In experiments on CdSiO3 (P21/c), the formation enthalpy is -1189 kJ/mol, or -2.465 eV/atom (monoclinic, 298 K). r2SCAN meta-GGA predicts that cadmium metasilicate [P2_1/c, no. 14] has a formation energy of -2.36 eV/atom.
rev-vdW-DF2 predicts that ScSI [Pmmn] has a formation energy of -1.71 eV/atom.
B3LYP gives Cr2SiO4 [Fddd] a formation energy of -2.47 eV/atom.
HSE06+D3 predicts that langasite-type STGS has a formation energy of -2.85 eV/atom.
When Fe3Al (Fm-3m) is measured, the formation enthalpy is -78 kJ/mol (assessed experimental data). r²SCANh predicts that Fe3Al [Fm-3m] has a formation energy of -0.11 eV/atom.
r²SCAN+rVV10, corrected for spin-orbit coupling gives tetragonal TlInTe2 [I4/mcm] a formation energy of -0.44 eV/atom.
rev-vdW-DF2 predicts that Bi2Mo2O9 [P2_1/c, no. 14] has a formation energy of -1.85 eV/atom.
Experiment gives SnS2 (P-3m1) a formation enthalpy of -148 kJ/mol, or -0.511 eV/atom (CdI2 type). r²SCAN+D3 gives 2H-SnS2 [P-3m1] a formation energy of -0.52 eV/atom.
Experimentally, LiBr (Fm-3m) has a formation enthalpy of -83.9 kcal/mol (NaCl type, 298 K). r2SCAN meta-GGA gives rock-salt LiBr [Fm-3m] a formation energy of -1.74 eV/atom.
HSEsol predicts that Y2Mo4O15 [P2_1/c, no. 14] has a formation energy of -2.47 eV/atom.
BLYP gives SrIn2As2 [P6_3/mmc, no. 194] a formation energy of -0.67 eV/atom.
revPBE+D3 gives Li2Mo2O5(SeO3)2 [Pmn2_1, no. 31] a formation energy of -1.52 eV/atom.
Measurements on ZnAs2 (P21/c) find a formation enthalpy of -0.11 eV/atom (298 K). revTPSS predicts that monoclinic zinc diarsenide has a formation energy of -0.07 eV/atom.
PBE0 predicts that kotoite-type magnesium orthoborate has a formation energy of -2.76 eV/atom.
r²SCAN0 predicts that PrLuSe3 [Cmcm] has a formation energy of -2.33 eV/atom.
DFT (PBE) predicts that Ti2AlC MAX phase [P63/mmc] has a formation energy of -0.71 eV/atom.
r²SCAN+D4 gives BaCuB2O5 [C2, no. 5] a formation energy of -2.42 eV/atom.
LAK predicts that NaInSe2 [R-3m, no. 166] has a formation energy of -0.99 eV/atom.
Experimentally, HoRh (Pm-3m) has a formation enthalpy of -174 kJ/mol, or -0.904 eV/atom (298 K, high temperature calorimetry). OFR2 gives HoRh [Pm-3m] a formation energy of -0.89 eV/atom.
HSE06+D3 predicts that Ca4PrO(BO3)3 [Cm] has a formation energy of -3.14 eV/atom.
r²SCAN+D3 gives chalcopyrite MgSiP2 [I-42d] a formation energy of -0.53 eV/atom.
RPBE predicts that Cs2Sb [Pnma, no. 62] (remark: it relaxed far from the starting structure) has a formation energy of -0.36 eV/atom.
Experimentally, IrS2 (Pnma) has a formation enthalpy of -33 kcal/mol (298 K). PBE+D3 gives iridium disulfide [Pnma, no. 62] a formation energy of -0.48 eV/atom.
As measured, ZrCo2 (Fd-3m) has a formation enthalpy of -107 kJ/mol (298 K, direct synthesis calorimetry). HSE06 hybrid DFT predicts that C15 ZrCo2 has a formation energy of -0.17 eV/atom.
In experiments on ZnSiAs2 (I-42d), the formation enthalpy is -92.9 kJ/mol, or -0.241 eV/atom. HSE06+D3 gives chalcopyrite zinc silicon arsenide a formation energy of -0.24 eV/atom.
When AgAsSe2 (phase not stated) is measured, the formation enthalpy is -0.141 eV/atom (298 K, EMF). HSEsol gives AgAsSe2 [R-3m, no. 166] a formation energy of -0.10 eV/atom.
r2SCAN meta-GGA predicts that omeiite (OsAs2) [Pnnm] has a formation energy of -0.30 eV/atom.
When BeH2 (amorphous) is measured, the formation enthalpy is -19 kJ/mol. vdW-DF-cx gives alpha-beryllium hydride a formation energy of -0.07 eV/atom.
r2SCAN meta-GGA predicts that LaCu2 [P6/mmm] has a formation energy of -0.20 eV/atom.
Experiment gives MnMoO4 (C2/m) a formation enthalpy of -1190 kJ/mol (298 K, thermochemical tables). RPBE predicts that wolframite-type manganese molybdate has a formation energy of -1.73 eV/atom.
When MnS (F-43m) is measured, the formation enthalpy is -47.6 kcal/mol (β, sphalerite, 298 K). rev-vdW-DF2 predicts that β-MnS [F-43m] has a formation energy of -0.65 eV/atom.
In experiments on InF3 (R-3c), the formation enthalpy is -1189.9 kJ/mol, or -3.0831 eV/atom (298 K). PBE0 gives indium fluoride [R-3c, no. 167] a formation energy of -2.67 eV/atom.